DFT-PBEsol run on silver finished: cell volume per atom = 16.6 A^3/atom; vs observed: volume 16.87 Å³/atom (diffraction)
DFT-PBE run on cubic cesium bromide (space group Fm-3m), at the lattice parameters of CsCl finished: calculated band gap = 4.61 eV; vs observed: unstrained CsBr (Pm-3m): band gap 7.5 eV (mean value)
optB88-vdW run on orthorhombic Nb3ZrSi2Ge2 (space group Pmm2) (remark: doubtful: it includes the strain energy of another functional's geometry) finished: ΔEf = -0.23 eV per atom
DFT-PBEsol run on trigonal InBNP (space group P3m1) finished: ΔEf = -0.20 eV per atom
vdW-DF run on cubic TlCo3N (space group Pm-3m), ferromagnetic (111) sheets with alternating magnetization finished: cell volume per atom = 12.3 A^3/atom
DFT-PBEsol run on tetragonal InSc2YN4 (space group I4/mmm), +0.75% uniaxial deformation along [100] finished: cell volume per atom = 12.5 A^3/atom
DFT-PBE run on rhombohedral Al2GaScO6 (space group R3) (remark: doubtful) finished: harmonic average of the effective mass of holes over crystal directions = 1.108 m_0
DFT-PBEsol run on zinc blende Si0.5Ge0.5 (space group F-43m) (remark: doubtful: it includes the strain energy of another functional's geometry) finished: energy difference ΔE with respect to the Imm2 phase = 6.45 meV per atom
non-SCC DFTB (tight binding) run on stishovite (SiO2) (space group P42/mnm), +0.75% shear strain between [110] and [001] finished: total energy per atom referenced to zero strain = 0.370 meV per atom, shear component of the stress tensor = 2.114 GPa
DFT-PBE run on ZnFeO2 (space group P4/mmm) finished: total magnetic moment per atom = 1.01 μB/atom
PET-OMAD-S (machine-learned potential) run on tetragonal ordered In0.5Al0.5N (space group I-42d) finished: ΔEf = -0.73 eV per atom
PBE+U run on orthorhombic Bi8Pd4Gd3 (space group Pbam) finished: unit-cell parameter a = 11.05 Å, unit-cell edge length b = 17.06 Å, lattice parameter c = 4.222 Å
HSEsol run on CdSnP2 (space group I-42d), on the lattice of ZnSnP2 finished: calculated band gap = 1.75 eV; vs observed: unstrained CdSnP2 (chalcopyrite, I-42d): band gap 1.17 eV (direct, lowest interband transition A)
DFT (LDA) run on rhombohedral NaPF4 (space group R-3m) finished: minimum optical phonon frequency ω_min at the Γ point (imaginary modes negative) = -319.3 cm⁻¹
WC run on PtSnS4, sheet finished: ionisation energy = 6.00 eV
PET-MAD-S 1.6 (machine-learned potential) run on TaMo3S4Se4 (space group P3m1) (remark: doubtful: it includes the strain energy of another functional's geometry) finished: ΔEf = -0.89 eV per atom
rigid-ion Morse (force field) run on tetragonal perovskite barium titanate, biaxial ε∥ = +1.5%, (100) plane (remark: doubtful) finished: minimum optical phonon frequency ω_min at the Γ point (imaginary modes negative) = 187.2 cm⁻¹
PET-MAD-S 1.6 (machine-learned potential) run on HfN (space group P63/mmc), +0.8% uniaxial strain along [0001] (remark: without LO-TO splitting) finished: ω_max(Γ) = 616 cm⁻¹
HSE06@PBE run on tetragonal Hf2SrBaO6 (space group P4/mmm), biaxial ε∥ = +1.6%, (001) plane finished: calculated min. direct gap = 5.570 eV
GFN1-xTB (tight binding) run on 4H-silicon (remark: without LO-TO splitting) finished: ω_max(Γ) = 440 cm⁻¹; vs observed: Si (diamond cubic, Fd-3m): highest zone-centre phonon 520 cm⁻¹ (single crystal, micro-Raman)
DFT (LDA) run on WSi (space group Cmmm) (remark: doubtful) finished: mean Fermi velocity ⟨vF⟩ = 8.173 10⁵ m/s
PET-OMat-S+D3(BJ) (machine-learned potential) run on beta-Si3N4 (space group P63/m), -1% biaxial strain in the (10-10) plane finished: cell volume per atom = 10.3 A^3/atom; vs observed: unstrained Si3N4 (P63/m): volume 10.40 Å³/atom (295 K, diffraction)
DFT-PBE run on monoclinic GeSi2O6 (space group C2) finished: cell volume per atom = 13.7 A^3/atom
DFT-PBEsol run on ZrAl3-type TlPd3 (space group I4/mmm), biaxial ε∥ = +1.5%, (110) plane (remark: doubtful) finished: density of electronic states g(E) within roughly 0.2 eV on either side of the Fermi level = 0.374 states/eV per atom